Calculated properties

C15 LuRh2 (Fd-3m); AM05; net magnetic moment 0.00 μB/atom
KCu4AsS4 (P21, #4); revPBE (remark: it relaxed far from the starting structure); lattice constant a 6.683 Å; lattice constant b 6.567 Å; lattice constant c 10.325 Å; cell angle β 105.91 degrees
tetragonal Na3PS4 (P-421c, #114); PBE0; theoretical least direct gap 4.17 eV; vs measured: band gap 4.05 eV (powder, UV-vis diffuse reflectance)
natalyite (NaVSi2O6); revPBE (remark: in its own antiferromagnetic order); net magnetic moment 0.00 μB/atom
Bi12GeO20 (I23); DFT (PBEsol); static dielectric constant 33.9; vs measured: static permittivity 38 (constant strain)
rock-salt CsH; DFT (r2SCAN); elastic constant C33 24.8 GPa; elastic constant C44 4.6 GPa; elastic constant C66 4.6 GPa
chalcopyrite CuInSe2 (I-42d); revTPSS; volume 24.5 Å³/atom; vs measured: volume 24.26 Å³/atom (diffraction)
SrO2 (I4/mmm, #139); B3LYP; volume 14.4 Å³/atom; vs measured: volume 13.76 Å³/atom (diffraction)
tetragonal Fe2B (I4/mcm); PBE+D3; spin moment of Fe 1.77 μB; vs measured: ordered moment 1.9 μB (tetragonal CuAl2-type, for Fe)
olivine-type LiNiPO4; DFT (PBE); highest phonon at Γ with LO-TO splitting 1105 cm⁻¹
B4C (Cm, #8); PBE+D3; volume 7.1 Å³/atom
Mg2Si (Fm-3m); SCAN; TO phonon at Γ 289 cm⁻¹; vs measured: zone-centre TO phonon 271 cm⁻¹ (300 K, dispersive Fourier reflection spectroscopy)